Calculated properties

MACE-MPA-0 (machine-learned potential) gives NaPbO₂ (P4/mmm) a C44 of 44.86 GPa.
PBE0@PBE gives LuLaO₃ (P3̄m1) (remark: doubtful) a calculated minimum direct energy gap of 6.271 eV. In the lab, LuLaO3 (perovskite, Pnma) shows an optical gap of 5.6 eV.
PBE gives VCo4Si10 (I4/mmm) a formation energy per atom of -0.4 eV/atom.
PBEsol gives HfSiO₄ (F4̄3m) a lowest zone-centre optic mode frequency (negative when imaginary) of 54.29 cm^-1, an orientationally averaged electronic relative permittivity εr,∞ of 2.243, a n_avg (long-wavelength limit, mean over directions) of 1.498 and a refractive index difference ne − no of 0.000. In experiments on HfSiO4 (phase not stated), the electronic permittivity is 3.8.
HSE06+D3(BJ) predicts that γ-CuI (F4̄3m) has a calculated minimum direct energy gap of 2.558 eV. In the lab, it shows a band gap of 3.1 eV (approximate value).
LDA predicts that BaSrZrSnO6 (F-43m) (+2% biaxial strain in the (001) plane, other dimensions held) has a calculated energy band gap of 4.2 eV.
PBEsol gives ZnS (P63mc) (started as P63mc (form 1)) a unit cell dimension a of 3.789 Å, a cell length c of 49.52 Å, a mass density of 4.205 g/cm^3, a mean NN distance of 2.320 Å and a minimum distance from Zn to any other atom of 2.319 Å. Measurements on it find a = 3.82, c = 50.08 Å (16-layer polytype, diffraction). Measurements on ZnS (phase not stated) find a density of 4.1 g/cm³.
EAM (force field) predicts that Ni₂Pt₃Fe (P2/m) has an incompressibility of 212 GPa.